Within r²SCAN+D3(BJ)-ATM, ordered K0.5Li0.5AuS in Amm2 (-0.8% biaxial strain in the (001) plane) (remark: without LO-TO splitting) is found to have a top zone-centre optical mode of 340 cm-1.

Within optB88-vdW, ordered Na2Mo0.5W0.5O4 in F-43m is found to have a calculated VBM–CBM gap of 4.47 eV.

AlBP2 in R3m (at 3 GPa) was studied in PBEsol, where its V/N equals 15.4 Å3/atom.

In3P2Sb in C222 was studied in r²SCAN (remark: doubtful: it includes the strain energy of another functional's geometry), where its relative energy E_rel (reference: I-4m2 ordering) equals -0.402 meV atom⁻¹.

Within PBEsol, HfZr2SiO8 in P2/m (on the lattice of HfZr2TiO8) is found to have an average nearest-neighbour interatomic distance of 2.092 angstrom and an average Si-site bond length (8 nearest neighbors) of 2.072 angstrom.

Within PBEsol, Nb2ZrN3 in I4/mmm is found to have a V/N of 10.9 Å3/atom.

ilmenite-type manganese metagermanate (-2.4% uniaxial strain along [0001]) was studied in r²SCAN, where its maximum site-projected spin moment equals 4.503 μB, its energy difference ΔE with respect to the unstrained lattice equals 4.162 meV atom⁻¹ and its uniaxial stress (tension positive) equals -5.154 GPa. Measurements on MnGeO3 (R-3) find an ordered moment of 4.6 μB (for Mn, at 4.2 K, by neutron diffraction, on a powder).

manganese disulfide (MnS2) in Pa-3 was studied in LAK (remark: doubtful), where its V/N equals 19.8 Å3/atom.

Sr2RuNbO6 in I4/m (-3% biaxial strain in the (001) plane) was studied in PBE, where its unit-cell edge length a equals 5.476 angstrom, its c lattice constant equals 8.241 angstrom, its calculated density equals 6.253 g/cc, its average nearest-neighbour interatomic distance equals 2.103 angstrom, its minimum first-shell coordination distance d_min of Nb equals 1.954 angstrom and its maximum distance from Nb to its first-shell neighbors equals 2.039 angstrom.

SrCaHf2O6 in P4/mmm was studied in LDA (remark: doubtful: it includes the strain energy of another functional's geometry), where its E_form equals -3.69 eV/atom.

ilmenite-type manganese metastannate was studied in PBEsol, where its E_form equals -1.58 eV/atom.

Within PBE, Mg2CdZn3O6 in P3m1 (+1% biaxial strain in the (11-20) plane) is found to have a harmonic mean of the directional hole effective masses of 1.162 m_0, an energy difference ΔE with respect to the unstrained lattice of 1.653 meV atom⁻¹ and an average of the two in-plane principal stresses (tension taken as positive) of 2.705 GPa.

Within PBEsol, KAlZr2O6 in Fm-3m is found to have an E_form of -2.32 eV/atom.

Within LDA, RuIrCuAg in P4mm is found to have a DOS near EF (about ±0.2 eV) of 0.613 states/eV per atom and an average Fermi velocity of 4.364 10⁵ m/s.

Within r²SCAN, ordered Cd0.125Zn0.875S in P3m1 (+3.6% shear strain between [0001] and [1-100]) is found to have a softest optical mode frequency at q = 0 (negative if unstable) of 28.61 cm-1, a mean high-frequency relative permittivity of 5.463 and a static refractive index n(0) averaged over directions of 2.337.

TlY2CuS4 in Cmcm was studied in PBEsol, where its bulk modulus B equals 62 GPa.

Ni3Sn2Bi2 in C2/m (-3% biaxial strain in the (010) plane) was studied in r²SCAN, where its V/N equals 18.7 Å3/atom.

MnCoB2 in P2_1/m was studied in SCAN, where its DOS near EF (about ±0.2 eV) equals 0.505 states/eV per atom, its spin polarisation of the electronic states near the Fermi level equals -55.84 % and its maximum site-projected spin moment equals 2.178 μB.

GeSi4C7 in P-6 (+2.25% shear strain between [11-20] and [1-100]) was studied in PBE+D3(BJ), where its average nearest-neighbour interatomic distance equals 1.671 angstrom, its minimum first-shell coordination distance d_min of Ge equals 1.935 angstrom and its maximum distance from Ge to its first-shell neighbors equals 1.959 angstrom.

Within LDA, an isolated sheet of ordered W0.5Mo0.5S2 is found to have an IP of 6.05 eV.

SnTiSe3Te in P21/m was studied in revPBE, where its DOS near EF (about ±0.4 eV) equals 0.407 states/eV per atom.

Within PBEsol, ordered RuSi0.25Ge0.75 in R3 is found to have a softest optical mode frequency at q = 0 (negative if unstable) of 126.5 cm-1.

Zr2Ta5C7 in C2/m was studied in MACE-MPA-0 (machine-learned potential), where its E_form equals -0.75 eV/atom.

Within vdW-DF2, 4H-copper in P6_3/mmc (remark: without LO-TO splitting) is found to have a top zone-centre optical mode of 204 cm-1.